Simulation summary

compound  symmetry  case  experiment  theory  remark  ω_max(Γ) [cm⁻¹]
CNRu₂Ti₂  #6  -  -  PET-OMat-S (machine-learned potential)  without LO-TO splitting  659
indium antimonide-IV  #63  +1.2% [001] uniaxial strain  unstrained InSb (zinc blende, F-43m): highest zone-centre phonon = 180 cm⁻¹ (Raman spectroscopy)  MACE-MPA-0 (machine-learned potential)  doubtful: it relaxed to a cell whose proportions differ from the given one's by over 8%; without LO-TO splitting  132
Ag₂HfLiNaS₄  #111  -1% (001) biaxial strain  -  DFT-PBEsol  without LO-TO splitting  423
rock-salt ZnO  Fm-3m  -1.5% uniaxial strain along [111]  unstrained ZnO (P63mc): highest zone-centre phonon = 551.7 cm⁻¹ (single crystal, 10 K, inelastic neutron scattering)  DFT-PBEsol  without LO-TO splitting  243
MgHg3S2Se2  R3m  -  -  DFT-r2SCAN  without LO-TO splitting  298
ZrSSe  P21/m  -1.5% biaxial strain in the (100) plane  -  PET-OMAD-S+D3(BJ) (machine-learned potential)  without LO-TO splitting  332
As₂Ge₂Te₅  #164  uniaxial strain ∥ [112̄0]: -2.25%, transverse dimensions constant  -  DFT (LDA)  without LO-TO splitting  200
AlGa₂P₃  #119  -0.75% (001) biaxial strain  -  DFT-PBEsol  without LO-TO splitting  450